Calculated properties

crystal  space group  system  theory  result  observed
C3H12AlN  R3m  +1.2% biaxial strain in the (11-20) plane  r2SCAN  computed smallest direct gap 5.984 eV  -
C8H8N2O2  C2/c, No. 15  pressure: 4.5 GPa  r²SCAN+D3(BJ)  computed smallest direct gap 2.681 eV  -
HgZn2S2Te  I-4m2, No. 119  pressure: 6 GPa  HSE06  computed smallest direct gap 1.544 eV; hole mass (harmonic mean over directions) 0.266 m_e  -
InAl3N2P2  P3m1  -  HSE12s  computed smallest direct gap 0.404 eV  -
C5H5NO  P41212, No. 92  pressure: 6 GPa  r²SCAN+D3(BJ)  computed smallest direct gap 3.344 eV  -
AgCs3H4  Imm2, No. 44  -  r2SCAN  computed smallest direct gap 2.546 eV  -
Ca4HfPtO8  P2/m  -3% biaxial strain in the (010) plane  PBEsol  computed smallest direct gap 1.182 eV  -
Ga2Se2Te  I41md  +1% biaxial strain in the (100) plane, other dimensions held  DD-PBE0  computed smallest direct gap 2.532 eV  -
Al7PAs2Sb4  R3m  -  HSE06  computed smallest direct gap 1.019 eV  -
BiZnAsO5  P-1, No. 2  constrained to the MnBiAsO5 lattice  HSE06  computed smallest direct gap 4.858 eV  -
GaAl4NP4  Imm2, No. 44  +2% uniaxial strain parallel to [001]  HSE06@PBE  computed smallest direct gap 1.412 eV  -
ScBiSn2Se2S3  Cm, No. 8  +2.4% equibiaxial strain in (001)  HSE06  computed smallest direct gap 1.163 eV  -
ordered Pb3Cd2Se2Te0.5S2.5  Pm, No. 6  -4.5% uniaxial strain parallel to [100]  HSE06  computed smallest direct gap 0.988 eV  -
BaSnSb2O8  C2/m  -  GW (G0W0@r²SCAN)  computed smallest direct gap 4.250 eV  -
MgPbSe2  Pmmn, No. 59  applied [010]–[100] shear of +1.5%  mBEEF  computed smallest direct gap 1.731 eV  -
C4H10  P21/c  -3.6% biaxial strain in the (001) plane  MGGAC  computed smallest direct gap 8.084 eV  -
HfSi2O6  C222  at 5 GPa  r²SCAN0  computed smallest direct gap 8.011 eV  -
SnO  -  ultrathin sheet  HSE06  computed smallest direct gap 4.200 eV  -
TaO2  I41/a, No. 88  applied [110]–[001] shear of +4.5%  HSE06  computed smallest direct gap 1.544 eV; energy relative to the unstrained cell 7.763 meV/atom; shear stress 4.710 GPa  TaO2 (P42/mnm): band gap 0.3 eV (film, spectroscopic ellipsometry)
PbSrTeO6  P312, No. 149  -  mTASK  computed smallest direct gap 3.278 eV  -
ordered Cs0.25K0.25Na0.5MgP  I4mm, No. 107  -  r2SCAN  computed smallest direct gap 1.746 eV  -
TaZrScO6  P-31c, No. 163  -  DD-r²SCANH  computed smallest direct gap 5.865 eV  -
In2CaO4  Fd-3m, No. 227  -  HSEsol  computed smallest direct gap 3.437 eV  In2CaO4 (orthorhombic, Pnma): band gap 3.88 eV (powder, diffuse reflectance)
TlSe-type InTe  -  -0.8% equibiaxial strain in (100)  HSE06  computed smallest direct gap 0.298 eV; energy relative to the unstrained cell 0.700 meV/atom; mean in-plane stress, positive in tension -0.416 GPa  unstrained InTe (tetragonal TlSe-type, I4/mcm): band gap 0.4 eV (77 K, scanning tunnelling spectroscopy)